Calculations on MgCd (P3m1) (+1.5% biaxial strain in the (0001) plane) with CHGNet 0.3.0 (machine-learned potential) yield a volume of 23 Å³/atom. Experimentally, unstrained MgCd (Pmma) has a volume of 21.31 Å³/atom (diffraction).
With SevenNet-0 (machine-learned potential), we obtain for FePtNi2 (Pmm2) a volume of 12 Å³/atom.
With DFT-PBEsol, we obtain for trimagnesium diantimonide (Mg₃Sb₂) (P3̄m1, #164) (fixed Mg₃Bi₂ cell) a shear modulus (Hill average) of 12.30 GPa, a Young's modulus (Hill average) of 32.92 GPa, an elastic constant C11 of 61.86 GPa, an elastic constant C12 of 28.90 GPa, an elastic constant C13 of 14.98 GPa and an elastic constant C33 of 65.26 GPa. Experimentally, unstrained Mg3Sb2 (P-3m1) has a shear modulus of 15.7 GPa (resonant ultrasound spectroscopy) and a Young's modulus of 41 GPa (approximate value).
Calculations on HfCd₂ (P6₃/mmc, #194) with DFT-PBE yield a density of states within about 0.4 eV of the Fermi level of 0.954 states/eV per atom.
Calculations on TiGe (F4̄3m, #216) with DFT-PBE yield a volume of 25 Å³/atom.
Calculations on BiSbSeTe2 (C2/m) (+1.5% biaxial strain in the (100) plane) with PBE+D3(BJ) yield a lattice constant a of 19.45 Å, a lattice constant b of 4.305 Å, a lattice constant c of 7.466 Å, a density of 7.124 g/cm³, a mean distance to the nearest neighbour of 3.006 Å and a shortest distance from Te to its first shell of neighbours of 2.976 Å.
With GW (G0W0 from PBEsol), we obtain for ordered Ge₀.₂₅Si₀.₇₅ (P4̄m2, #115) (under biaxial strain of +1.5% in the (100) plane) a calculated smallest direct gap of 0.977 eV.
With DFT-PBE, we obtain for MnCoAl2 (P4/mmm) a net magnetic moment of 0.4 μB/atom.
With DFT (r2SCAN), we obtain for Ta₃VW₂N₆ (Pmm2, #25) a longest distance from N to its first shell of neighbours of 2.216 Å.
With PET-OMat-S (machine-learned potential), we obtain for ScInAlN3 (P3m1) a shear modulus (Hill average) of 109.6 GPa, a Young's modulus (Hill average) of 276.4 GPa, an elastic constant C11 of 359.2 GPa, an elastic constant C12 of 132.2 GPa, an elastic constant C13 of 84.78 GPa and an elastic constant C33 of 407.0 GPa.
With WC, we obtain for Cs2AuAsCl6 (Fm-3m) (remark: doubtful: it includes the strain energy of another functional's geometry) a formation energy of -1.4 eV/atom.
With DFT-PBE, we obtain for ordered GeSe₀.₂₅S₀.₇₅ (R3m, #160) a calculated band gap of 0.3 eV.
With DFT-PBE, we obtain for Ba₂SrTi₃O₉ (Pmm2, #25) ([100]–[001] shear strain: +3%) (remark: doubtful: the cells may differ in a second way, such as a distortion that only some of them made, so their differences needn't come from the stated change) a mean distance to the nearest neighbour of 2.057 Å, a shortest distance from Sr to its first shell of neighbours of 2.652 Å and a longest distance from Sr to its first shell of neighbours of 3.501 Å.
With DFT (r2SCAN), we obtain for Pb₃C₂Ge (P3m1, #156) a formation energy of 1.1 eV/atom.
Calculations on RbInS₂ (I4̄2d, #122) (at 3 GPa) with DFT (LDA) yield a calculated band gap of 1.8 eV.
With rev-vdW-DF2, we obtain for K₂CuAsCl₆ (Fm3̄m, #225) a calculated smallest direct gap of 1.479 eV.